DFT (PBE) gives Ni an average DOS within approximately ±0.2 eV of the Fermi level of 1.677 states/eV per atom, a Fermi velocity averaged over the Fermi surface of 2.866 10⁵ m/s, a spin polarization near the Fermi level of -79.58 % and a maximum spin magnetic moment on a single atom of 0.673 μ_B. When it is measured, the ordered moment is 0.6 μB (for Ni, reduced to saturation at 0 K).
PET-OMat-S+D3(BJ) (machine-learned potential) predicts that AlN$_{3}$Sc$_{2}$ in I4/mmm (+2.4% (110) biaxial strain, out-of-plane dimension fixed) has a min. optical phonon freq. at Γ (imag. as negative) of -129.0 cm-1.
HSE06@PBE gives Al$_{3}$GaO$_{6}$ in Cm (uniaxial ε_[001] = +1.6%, ε$_{⊥}$ = 0) a theoretical minimum direct band gap of 5.825 eV. In the lab, Al3GaO6 (alloy, R-3c) shows a band gap of 7.88 eV (film, XPS energy-loss onset).
PW91 predicts that In in I4/mmm ((001) in-plane biaxial strain of +1.2%) has an average DOS within approximately ±0.2 eV of the Fermi level of 0.470 states/eV per atom and a Fermi velocity averaged over the Fermi surface of 14.12 10⁵ m/s.
DFT (PBEsol) gives Al$_{3}$As$_{4}$B in Amm2 a distance from B to its farthest first-shell neighbor of 2.266 angstrom.
PET-OMAD-S (machine-learned potential) predicts that La2PtCdGe2 in P-6m2 has a Hill shear modulus of 36.37 GPa, a Young's modulus (Voigt–Reuss–Hill average) of 93.77 GPa, an elastic stiffness coefficient c$_{11}$ of 160.5 GPa, an elastic stiffness coefficient c$_{12}$ of 71.29 GPa, an elastic stiffness coefficient c$_{13}$ of 51.23 GPa and an elastic stiffness coefficient c$_{33}$ of 70.54 GPa.
DFT (PBEsol) gives Ag$_{3}$Cu$_{5}$O$_{4}$ in Cm ([001] axis strained uniaxially by +0.8%) a hole eff. mass (directional harmonic avg.) of 0.514 m_e, an energy relative to the unstrained structure of 0.053 meV atom⁻¹ and a uniaxial stress (tension positive) of 0.157 GPa.
DFT (PBE) predicts that GeO$_{4}$Si in Pmn2$_{1}$ has a total (electronic + ionic) dielectric constant of 13.5.
LAK predicts that S$_{5}$SbTa in I4mm has an average DOS within approximately ±0.2 eV of the Fermi level of 0.440 states/eV per atom.
DFT (LDA) gives FeMnB8 in P2/m (remark: doubtful: it includes the strain energy of another functional's geometry) an E$_{form}$ of -0.29 eV/atom.
DFT (PBE) predicts that ScFe3Pt3P4 in Amm2 (no spin) has an a-axis length of 3.598 angstrom, a cell length b of 7.020 angstrom, a c-axis length of 11.71 angstrom, a ρ of 10.35 g cm⁻³ and a nearest-neighbor distance averaged over all atoms of 2.306 angstrom.
PET-OMat-S+D3(BJ) (machine-learned potential) predicts that SrZrO3 in Pnma (-3% uniaxial strain along [010]) has an atomic volume of 13.7 Å3/atom. When unstrained SrZrO3 (Pnma) is measured, the volume is 13.79 Å³/atom (diffraction).
DFT (PBE) gives AuNaO$_{4}$Sc$_{2}$ in C2/m ([100] axis strained uniaxially by -2.4%) a distance from Sc to its farthest first-shell neighbor of 2.202 angstrom and an average lateral strain of 0.803 %.
LAK gives 4H-CSi (initially P63mc) (remark: doubtful: it includes the strain energy of another functional's geometry) a relative energy E$_{rel}$ (reference: P3m1 structure) of -0.50 meV atom⁻¹.
DFT (PBEsol) gives CdGa2S4 in Fd-3m an elastic stiffness coefficient c$_{44}$ of 48.63 GPa, a ν$_{H}$ of 0.352, a polycrystalline P-wave velocity of 5.101 km/s, a transverse elastic wave velocity in the polycrystal of 2.436 km/s and a Debye temperature from elastic wave velocities of 301.0 K. When CdGa2S4 (phase not stated) is measured, the Debye temperature is 394 K (100 K, calorimetric, effective value from heat capacity at the stated temperature).
DFT (PBEsol) predicts that GeN$_{3}$P in Amm2 has a ρ of 4.090 g cm⁻³, a nearest-neighbor distance averaged over all atoms of 1.686 angstrom, an a-axis length of 2.828 angstrom, a cell length b of 5.229 angstrom, a c-axis length of 7.996 angstrom and a Ge-site bond length averaged over the 5 nearest neighbours of 1.910 angstrom.
PET-OMat-S (machine-learned potential) predicts that a sheet of GeSe (in-plane ε$_{xx}$ = ε$_{yy}$ = -1.5%) (remark: doubtful: it relaxed to a cell whose proportions differ from the given one's by over 8%) has an energy relative to the unstrained structure of 3.135 meV atom⁻¹ and an average in-plane stress σ$_{2D}$ (+ tensile, − compressive) of -0.825 N/m.
PET-OMat-S (machine-learned potential) predicts that AgAuCe$_{4}$Cu$_{2}$ in Pmmm has a Hill shear modulus of 30.57 GPa and a Young's modulus (Voigt–Reuss–Hill average) of 79.39 GPa.
PET-OMat-S+D3(BJ) (machine-learned potential) predicts that MoSSe in P$\bar{6}$m2 ((0001) in-plane biaxial strain of -1.5%) has an atomic volume of 18.1 Å3/atom.
DFT (PBEsol) predicts that Cu2InAlO4 in C2/m (+1% biaxial strain in the (010) plane, other dimensions held) has a nearest-neighbor distance averaged over all atoms of 1.904 angstrom, a d$_{min}$(O–first shell) of 1.855 angstrom and a distance from O to its farthest first-shell neighbor of 2.204 angstrom.
PET-MAD-S 1.6 (machine-learned potential) predicts that CuPt-ordered AsGa$_{2}$P in R3m has an atomic volume of 21.5 Å3/atom.
DFT (PBEsol) predicts that As$_{6}$Ga$_{7}$Sb in I$\bar{4}$m2 has an a-axis length of 4.056 angstrom, a c-axis length of 39.96 angstrom, a ρ of 5.351 g cm⁻³, a nearest-neighbor distance averaged over all atoms of 2.471 angstrom, a d$_{min}$(Sb–first shell) of 2.589 angstrom and a distance from Sb to its farthest first-shell neighbor of 2.589 angstrom.
PW91 predicts that AlB2-type MgB2 in P6/mmm (at 6 GPa) has a theoretical band gap of 0.00 eV. As measured, MgB2 (P6/mmm) at ambient pressure has a band gap of 0 eV (a metal, no gap).
optB88-vdW gives N$_{3}$Ti$_{2}$Zr in Immm ([010] axis strained uniaxially by -1%) an atomic volume of 10.5 Å3/atom.